DFT results

With r2SCAN, we obtain for KClO2 (Cmcm) a shear modulus of 9 GPa and a Young's modulus of 25 GPa. Calculations on the (0001) facet of ilmenite NaSbO3 with r2SCAN yield an ionization potential of 5.64 eV. Calculations on Th2N2Te (I4/mmm) with HSE06 yield a theoretical least direct gap of 2.38 eV. With r2SCAN+rVV10, we obtain for NH4AlF4 (P42/mbc) a density of 2.53 g/cm³, an energy above competing phases of -36 meV/atom and a cohesive energy of 4.32 eV/atom. Calculations on HfAg4Te4 (I-42m, #121) with HSE06 yield a theoretical least direct gap of 2.52 eV. With r2SCAN+rVV10, we obtain for AgMg2AlSe4 (Pmn21) a density of 4.11 g/cm³, an energy above competing phases of 10 meV/atom and a cohesive energy of 3.75 eV/atom. With r2SCAN, we obtain for RbSrI3 (Cmcm) a bulk modulus of 14 GPa. Calculations on BaAg2O2 (I41/amd) with r2SCAN yield a density of 6.90 g/cm³, an energy above competing phases of 17 meV/atom and a cohesive energy of 3.97 eV/atom. With r2SCAN, we obtain for the (11-1) facet of Ga2Cu2Se3S (C2, #5) a surface energy of 0.44 J/m². With r2SCAN, we obtain for SnNi6Te2 (I4mm, #107) (remark: the magnetic order is undecided) a net magnetic moment of 0.02 μB per atom. With r2SCAN, we obtain for MnTh2N3 (Immm) a volume of 14.4 Å³ per atom. With HSE06+D3, we obtain for Hg2PI (Pmma, #51) a volume of 29.9 Å³ per atom. Calculations on the (010) surface of KAuO2 (Pmmm) with r2SCAN yield an ionization potential of 3.01 eV. Calculations on Na2BO3H (Pnma, #62) with the RPA on the volume (on PBEsol's orbitals) yield a volume by the RPA of 10.59 Å³ per atom. Measurements on it find a volume of 10.67 Å³/atom (diffraction). With r2SCAN, we obtain for alpha-SrSiO3 (C2/c) a formation energy of -3.27 eV per atom. In experiments on it, the formation enthalpy is -1601 kJ/mol (298 K). Calculations on the (001) surface of Mg4VO5 (I4/m) with r2SCAN+U yield a surface energy of 1.15 J/m². With HSE06, we obtain for TiSc2O5 (Cmc21, #36) a theoretical least direct gap of 5.02 eV. Calculations on Rh3ZrGe2 (P21/m, #11) with r2SCAN yield a formation energy of -0.79 eV per atom. With the RPA on formation and cohesion (on r2SCAN's orbitals), we obtain for AlNb4C3 MAX phase a cohesive energy by the RPA of 7.22 eV per atom and a formation energy by the RPA of -0.674 eV per atom. Calculations on SnTi2N (P63/mmc, #194) with r2SCAN yield a bulk modulus of 140 GPa. With the RPA on formation and cohesion (on r2SCAN's orbitals), we obtain for Ba2MnO4 (I4/mmm) a cohesive energy by the RPA of 4.88 eV per atom. With HSE06, we obtain for X2-Lu2SiO5 (C2/c, #15) a theoretical band gap of 6.25 eV. As measured, it has an optical gap of 6.6 eV (8 K). Calculations on the (100) facet of Ir3Ba2O8 (C2/m, #12) with r2SCAN yield an ionization potential of 1.64 eV. With r2SCAN, we obtain for the (11-3) surface of Cu13Ga2 (P-1) a work function of 4.82 eV.